Computed values

barium magnesium tantalate (P-3m1) by r2SCAN → volume per atom 13.7 Å3/atom; vs measured: volume = 13.65 Å³/atom (diffraction)
NbMo3S2Se6 (P-6m2) by rev-vdW-DF2 → density of states within about 0.4 eV of the Fermi energy 0.211 states/eV per atom
3R-Lu2CCl2, -2% uniaxial deformation along [1-100] by TASK (remark: doubtful) → orientationally averaged effective hole mass (harmonic average) 1.102 m0
FePt5 (Cmmm) by RPA@PBEsol (remark: doubtful: it includes the strain energy of another functional's geometry) → ΔHf -0.19 eV per atom
lithium niobate-type zinc metagermanate by r2SCAN → ΔHf -1.73 eV per atom
Ti3VN4 (Cmmm) by r2SCAN → density of states within about 0.2 eV of the Fermi energy 0.478 states/eV per atom
Sn3Ti3CoSeS (P-6) by r2SCAN → density 6.589 g/cc, avg. NN distance rNN 2.559 Å, a 6.906 Å, lattice constant c 4.086 Å, average Sn-site bond length (11 nearest neighbors) 3.029 Å
Nb2Co3NiSi4 (P-4m2) by PBEsol → S-wave velocity of the polycrystalline material 3.820 km s⁻¹, Debye temperature from elastic constants 546.6 K